Calculated properties

tetragonal CaMgTa₂N₄ (I-4m2), ε_biax = -2.25% in the (001) plane, all other strains zero; PBE; mean density of states in a window of roughly ±0.2 eV centred on E_F: 0.250 states/eV per atom; average in-plane normal stress (+ tensile, − compressive): -15.47 GPa
L12 Pt₃Fe (Pm-3m); r2SCAN (remark: not the ground state); mean density of states in a window of roughly ±0.2 eV centred on E_F: 0.741 states/eV per atom; average Fermi velocity: 4.267 10⁵ m/s; spin polarisation in the vicinity of the Fermi level: -23.96 %; largest atomic spin magnetic moment: 3.512 Bohr magnetons [experiment: ordered moment = 3.3 μB (Cu3Au type, for Fe, atomically ordered, neutron diffraction)]
trigonal SnMoTe₄ (P3m1); vdW-DF-C09; mean density of states in a window of roughly ±0.2 eV centred on E_F: 0.634 states/eV per atom
AgCuAl (C2/m), +3% biaxial strain in the (001) plane; PBE; mean density of states in a window of roughly ±0.2 eV centred on E_F: 0.241 states/eV per atom
tetragonal CaMoSe₂Cl (I-4m2), using the CaMoS₂Cl cell parameters; optB88-vdW; mean density of states in a window of roughly ±0.2 eV centred on E_F: 0.523 states/eV per atom
CaSrCuO3 (Imm2); PBE; mean density of states in a window of roughly ±0.2 eV centred on E_F: 0.112 states/eV per atom
orthorhombic MnFeCoNi₅ (Pmm2), ε_biax = +1% in the (001) plane, all other strains zero; PBEsol; mean density of states in a window of roughly ±0.2 eV centred on E_F: 0.821 states/eV per atom; spin polarisation in the vicinity of the Fermi level: -18.64 %; largest atomic spin magnetic moment: 3.159 Bohr magnetons; ΔE vs. the undeformed cell: 2.786 meV per atom; average in-plane normal stress (+ tensile, − compressive): 4.303 GPa
tetragonal Pt₂Cu₃Al₅ (P4/mmm); revPBE (remark: doubtful); mean density of states in a window of roughly ±0.2 eV centred on E_F: 0.296 states/eV per atom
Pt2Al3 (P-3m1), -1.6% biaxial strain in the (0001) plane; optB86b-vdW; mean density of states in a window of roughly ±0.2 eV centred on E_F: 0.172 states/eV per atom; ΔE vs. the undeformed cell: 7.030 meV per atom; average in-plane normal stress (+ tensile, − compressive): -4.379 GPa
TiNb2CN2 (Imm2); PBEsol; mean density of states in a window of roughly ±0.2 eV centred on E_F: 0.347 states/eV per atom
TaSSe, sheet; PBEsol; mean density of states in a window of roughly ±0.2 eV centred on E_F: 0.549 states/eV per atom; average two-dimensional elastic modulus E_2D: 92.11 N/m
hexagonal HfMoN₂ (P-6m2), at a pressure of 3 GPa; PBEsol; mean density of states in a window of roughly ±0.2 eV centred on E_F: 0.277 states/eV per atom; average Fermi velocity: 2.552 10⁵ m/s
rock-salt TiC (Fm-3m); LDA; mean density of states in a window of roughly ±0.2 eV centred on E_F: 0.155 states/eV per atom; average Fermi velocity: 5.508 10⁵ m/s
Mo5Cr2 (Fmmm), +2% biaxial strain in the (001) plane, other dimensions held; revPBE; mean density of states in a window of roughly ±0.2 eV centred on E_F: 0.758 states/eV per atom
orthorhombic ZrMo₃N₄ (Cmmm); revPBE; mean density of states in a window of roughly ±0.2 eV centred on E_F: 0.648 states/eV per atom
rhombohedral FeCu (R-3m); PBE; mean density of states in a window of roughly ±0.2 eV centred on E_F: 0.875 states/eV per atom; average Fermi velocity: 3.712 10⁵ m/s; spin polarisation in the vicinity of the Fermi level: -41.40 %; largest atomic spin magnetic moment: 2.327 Bohr magnetons [experiment: Fe0.5Cu0.5 (alloy, Fm-3m): ordered moment = 2.35 μB (for Fe, low-temperature saturation magnetization)]
SnPtSe4 (P2/m), on the lattice of SnPtS4; rev-vdW-DF2; mean density of states in a window of roughly ±0.2 eV centred on E_F: 0.092 states/eV per atom
SiIn (F-43m); PBEsol; mean density of states in a window of roughly ±0.2 eV centred on E_F: 0.667 states/eV per atom; average Fermi velocity: 7.031 10⁵ m/s
rhombohedral CdCuO₂ (R3m); LDA; mean density of states in a window of roughly ±0.2 eV centred on E_F: 0.721 states/eV per atom; average Fermi velocity: 2.155 10⁵ m/s; largest atomic spin magnetic moment: 0.000 Bohr magnetons
cubic V₆GeSi (Pm-3), -2.4% uniaxial deformation along [001]; PBE; mean density of states in a window of roughly ±0.2 eV centred on E_F: 1.367 states/eV per atom; ΔE vs. the undeformed cell: 4.285 meV per atom; tension-positive uniaxial stress: -5.302 GPa
monoclinic CrTi₂VC₄ (C2/m), ε_biax = +1.6% in the (100) plane, all other strains zero; PBEsol; mean density of states in a window of roughly ±0.2 eV centred on E_F: 0.492 states/eV per atom; ΔE vs. the undeformed cell: 10.14 meV per atom; average in-plane normal stress (+ tensile, − compressive): 10.81 GPa
orthorhombic LaCoO₂Se (Pmm2), using the LaCoO₂S cell parameters; LDA+U; mean density of states in a window of roughly ±0.2 eV centred on E_F: 0.410 states/eV per atom
cubic InCuNiSn (F-43m), using the AuCuNiSn cell parameters; LDA; mean density of states in a window of roughly ±0.2 eV centred on E_F: 0.471 states/eV per atom; average Fermi velocity: 7.237 10⁵ m/s; largest atomic spin magnetic moment: 0.000 Bohr magnetons
monoclinic CoPt₃Si₄ (Pm), shear strain of +3% between the [010] and [001] directions; PBEsol; mean density of states in a window of roughly ±0.2 eV centred on E_F: 0.265 states/eV per atom; ΔE vs. the undeformed cell: 4.493 meV per atom; shear stress component: 3.445 GPa
cubic cobalt monoaluminide (CoAl) (Pm-3m), using the RuAl cell parameters; PBE; mean density of states in a window of roughly ±0.2 eV centred on E_F: 0.602 states/eV per atom; average Fermi velocity: 2.720 10⁵ m/s; largest atomic spin magnetic moment: 0.091 Bohr magnetons
tetragonal SrCaVO₄ (I4mm); PBE; mean density of states in a window of roughly ±0.2 eV centred on E_F: 0.310 states/eV per atom; spin polarisation in the vicinity of the Fermi level: 82.66 %; largest atomic spin magnetic moment: 0.763 Bohr magnetons
trigonal Sn₂GePb (P3m1); PBE; mean density of states in a window of roughly ±0.2 eV centred on E_F: 0.204 states/eV per atom; average Fermi velocity: 4.075 10⁵ m/s
tetragonal Si₂GeC (P-4m2), +1.6% uniaxial deformation along [110]; rSCAN; mean density of states in a window of roughly ±0.2 eV centred on E_F: 0.168 states/eV per atom; average Fermi velocity: 4.792 10⁵ m/s
ZnSiN2 (P-6m2), at 2 GPa; rev-vdW-DF2; mean density of states in a window of roughly ±0.2 eV centred on E_F: 0.381 states/eV per atom; average Fermi velocity: 3.485 10⁵ m/s
hexagonal RuCuZn₄ (P6/mmm), using the NiCuZn₄ cell parameters; PBE; mean density of states in a window of roughly ±0.2 eV centred on E_F: 0.422 states/eV per atom
tetragonal GaInAs₂ (P4/mmm); PBEsol; mean density of states in a window of roughly ±0.2 eV centred on E_F: 0.372 states/eV per atom; average Fermi velocity: 9.221 10⁵ m/s
V4C2AsCl (P-6m2), on the lattice of Co4C2AsCl; PBEsol; mean density of states in a window of roughly ±0.2 eV centred on E_F: 0.664 states/eV per atom